Simulation summary

crystal & space group & case & method & calculated band gap [eV] & experiment \\
\hline
Li2O & P42/mnm & (001) surface, 9.2 Å film & DFT (PBEsol) & 3.07 & bulk Li2O (Fm-3m): band gap 8.0 eV (single crystal) \\
Zn4Si3GeO12 & P-1, #2 & - & GW (G₀W₀@r2SCAN) & 5.71 & - \\
Nb5W4Mo & P4/mmm, #123 & (101) surface, thickness t = 6.3 Å & HSE06 hybrid DFT & 0.00 & - \\
TlCdBr3 & Pnma, #62 & (001) surface, thickness t = 15.2 Å & HISS & 3.94 & - \\
Co3Ni8 & C2/m & (100) surface, 11.3 Å film & HSE06 hybrid DFT & 0.00 & - \\
Bi2CuO4 & I4/mmm & (100) surface, 9.8 Å film & DFT-LDA & 0.00 & bulk Bi2CuO4 (P4/ncc): band gap 1.75 eV \\
SrCu3Ge2 & C2/m, #12 & (110) surface, thickness t = 11.6 Å & vdW-DF3-opt2 & 0.00 & - \\
Fe5Ir & P4/mmm, #123 & (101) surface, thickness t = 10.7 Å & optB88-vdW & 0.00 & - \\
ZnHg2SSe2 & Cmc21, #36 & - & DFT-LDA & 0.00 & - \\
NbPt3 & - & (100)-oriented film, with a thickness of about 9 Å & rMS-RPBEl & 0.00 & - \\
Y5ZrN6 & C2/m, #12 & (010) surface, thickness t = 15.3 Å & r2SCAN meta-GGA & 0.00 & - \\
BaPb3 & R-3m & - & r2SCAN+rVV10 & 0.00 & band gap 0 eV (a metal, no gap) \\
Au2Ga2Sb & P63/mmc & (0001) surface, 12.8 Å film & HSE06 hybrid DFT & 0.00 & - \\
Cd2OS & Cmc21, #36 & (110) surface, thickness t = 3.5 Å & HSE06 hybrid DFT & 3.00 & - \\
TiSn7O16 & C2, #5 & - & DFT (PBEsol) & 1.76 & - \\
Sr2CaGa2P4 & P1, #1 & - & HSE06 hybrid DFT & 1.76 & - \\
TiTaMo2 & P4mm, #99 & (110) surface, thickness t = 6.7 Å & HSE06 hybrid DFT & 0.00 & - \\
FeCo2PdNi4 & Pmmm, #47 & - & r2SCAN meta-GGA & 0.00 & - \\
Si2C & I41/amd, #141 & - & DFT (PBEsol) & 0.00 & - \\
CaWO4 & I41/amd, #141 & (100) surface, thickness t = 7.4 Å & DFT (PBEsol) & 4.49 & - \\
PdNiGeSi & Pmn21 & (100) surface, 10.0 Å film & DFT (PBEsol) & 0.00 & - \\
CoNi5 & P4/mmm, #123 & (110) surface, thickness t = 3.5 Å & r2SCAN meta-GGA & 0.00 & - \\
BaPbAl4S8 & P422 & - & AM05 & 3.09 & - \\
La2PoTe & P4/mmm, #123 & - & HSE06 hybrid DFT & 0.00 & - \\